First-principles data

WMoN2 (space group Pmma), +1% uniaxial strain along [010] by r2SCAN meta-GGA => lattice constant a 5.721 Å, lattice constant b 2.876 Å, lattice constant c 4.919 Å, density 12.63 g/cm³, mean distance to the nearest neighbour 2.174 Å, shortest distance from Mo to its first shell of neighbours 2.194 Å
InPS$_{4}$ (space group I$\bar{4}$, No. 82), uniaxial strain ε = +3% along [100] by DFT (PBE) => hole mass (harmonic mean over directions) 0.997 m_e, energy relative to the unstrained cell 1.352 meV/atom, uniaxial stress, positive in tension 0.603 GPa
CdKSb (space group P6$_{3}$mc, No. 186) by DFT-LDA => formation energy -0.30 eV/atom
HfRuPtSi2 (space group I-4m2) by DFT (PBE) (remark: without LO-TO splitting) => highest zone-center phonon frequency 558 cm-1
pseudocubic In$_{2}$CdSe$_{4}$, biaxially strained by +0.5% in the (001) plane by HSE06@PBE => theoretical band gap 1.67 eV; vs measured: unstrained In2CdSe4 (P-42m): band gap 1.55 eV (photocurrent spectral response in a photoelectrochemical cell)
CuPt-ordered Ga2PAs (space group R3m) by PW91 => theoretical band gap 0.66 eV; vs measured: Ga2PAs (alloy, F-43m): band gap 2.0 eV (300 K)
MgZnHf2O6 (space group R3) by r2SCAN+rVV10 => volume 11.4 Å³/atom
ZnS (space group P6$_{3}$mc, No. 186), biaxially strained by +1.6% in the (0001) plane by PET-MAD-S 1.6+D3(BJ) (machine-learned potential) => volume 19.7 Å³/atom; vs measured: unstrained ZnS (16-layer polytype, P63mc): volume 19.78 Å³/atom (diffraction)